We ran PET-OMat-S (machine-learned potential) on tetragonal Ti3VO8 (P-4m2) (+1.6% [001] uniaxial strain) and found that its cell volume per atom is 11.8 Å³/atom.
When trigonal MoWSb2 (P-3m1) is calculated with PW91, the maximum local spin moment is 0.616 μB.
We ran DFT-PBEsol on a 2D sheet of BiSbSeTe2 and found that its CBM effective mass is 0.09 m₀.
We ran DFT-HSE06 on a 2D sheet of Ge4P2BrCl (+6% in-plane uniaxial strain perpendicular to the shortest lattice vector) and found that its calculated direct band gap is 1.946 eV.
We ran PBE+D3(BJ) on NbSSe (P-3m1) and found that its calculated energy band gap is 0.00 eV.
When triclinic Sc2AlGaN4 (P-1) (P-1 site ordering, fraction of unlike pairs = 80%) is calculated with DFT-PBEsol, the CBM effective mass is 0.39 m₀.
We ran GFN1-xTB (tight binding) on β-Sn (I41/amd) (-1.5% biaxial strain in the (001) plane) and found that its cell volume per atom is 21.6 Å³/atom. Experiment gives unstrained Sn (I41/amd) a volume of 27.06 Å³/atom (298 K, diffraction).
We ran GW (G0W0 from PBE) on cubic CaTiO3 (Pm-3m) (fixed SrTiO3 cell) and found that its calculated energy band gap is 3.27 eV. In the lab, unstrained CaTiO3 (Pnma) shows a band gap of 3.5 eV (approximate value).
We ran SevenNet-l3i5 (machine-learned potential) on FeCoNi2 (Pmmm) (-1% biaxial strain in the (001) plane) and found that its E_strained − E_unstrained is 2.662 meV per atom and its ⟨σ_∥⟩ (tension positive) is -3.895 GPa.
We ran DFT-PBEsol on rhombohedral LiSbOSe (R3m) (fixed LiSbOS cell) and found that its hole effective mass (harmonic mean over directions) is 0.520 m₀.
We ran RPBE on vacancy-ordered double perovskite K2OsBr6 (+2% [001] uniaxial strain) and found that its net magnetization is 0.22 μB/atom.
We ran DFT-PBE on trigonal PtNiSn2 (P-3m1) and found that its enthalpy of formation is -0.43 eV per atom.
When a 2D sheet of Hf3S4Se2 (+1% in-plane uniaxial strain perpendicular to the shortest lattice vector) is calculated with GLLB-SC, the calculated energy band gap is 1.91 eV.
We ran DFT-PBEsol on tetragonal La2PbGeO6 (P4/mmm) and found that its cell volume per atom is 14.2 Å³/atom.
We ran DFT-HSE06 on orthorhombic AgCuO (Cmme) (+2.4% [001] uniaxial strain) (remark: doubtful: the step to a band edge, which was taken from another method's bands, may not hold here) and found that its calculated direct band gap is 1.525 eV.
We ran DFT-PBE on orthorhombic NaO (Immm) (remark: without LO-TO splitting) and found that its ω_max(Γ) is 820 1/cm. When NaO (P-62m) is measured, the highest zone-centre phonon is 794 cm⁻¹ (powder, Raman).